Simulation summary

- Cd6Se5Te (Cm), -0.8% biaxial strain in the (100) plane: GGA-PBEsol calculated E_g 0.53 eV
- KRe2S6 (Fd-3m), at 8 GPa: CHGNet 0.3.0 (machine-learned potential) cell volume per atom 21.7 Å^3/atom
- Ag2Cu2Al (R3m), -1.6% equibiaxial strain in (0001): GGA-PBEsol cell volume per atom 14.1 Å^3/atom
- TiVC2 (R-3m), [1-100]–[0001] shear strain: +2.25%: GGA-PBE mean nearest-neighbour (NN) spacing 2.085 angstrom, distance from titanium to the closest atom in its first coordination shell 2.124 angstrom, longest Ti–X distance (X = first-shell neighbor) 2.158 angstrom
- Fe2PtNi (Cmmm), +1.5% biaxial strain in the (010) plane: GGA-PBEsol total magnetic moment per atom 1.61 Bohr magnetons per atom
- In2AlGaO6 (R3), -1.2% biaxial strain in the (0001) plane: GGA-PBE calculated minimum direct energy gap 2.191 eV
- hcp Ni, AFM, alternating (0001) planes: revTPSS maximum site-projected spin moment 0.306 Bohr magnetons [observed: Ni (Fm-3m): ordered moment 0.6 μB (for Ni, reduced to saturation at 0 K)]
- NbN (Fm-3m): MS2 formation energy from the elements -1.07 eV atom⁻¹ [observed: NbN (phase not stated): formation enthalpy -59 kcal/mol, or -1.28 eV/atom (298 K)]
- Fe2CoPd5 (P4/mmm), +0.75% equibiaxial strain in (100): EAM (force field) E(ε) − E(0) 1.356 meV atom⁻¹, mean in-plane normal stress in the tension-positive convention 2.108 GPa
- MoNbCN (P3m1): PET-OMAD-S (machine-learned potential) cell volume per atom 10.4 Å^3/atom
- LiGaC (F-43m): BLYP hole conductivity effective mass (directional harmonic mean) 0.245 m_e
- K2Si2O5 (I41/a), +1% equibiaxial strain in (110): PET-OMAD-S (machine-learned potential) E(ε) − E(0) 0.701 meV atom⁻¹, mean in-plane normal stress in the tension-positive convention 0.692 GPa